Computed values

Calculations on β-Ti with r2SCAN yield a mean density of states in a window of roughly ±0.2 eV centred on EF of 2.224 states/eV per atom and a ⟨vF⟩ of 3.014 10⁵ m/s.

When VO2 (P21/c) is measured, the volume is 9.79 Å³/atom (diffraction). With r²SCAN+rVV10, we obtain for cubic VO2 (Fm-3m) an atomic volume of 8.7 Å3/atom.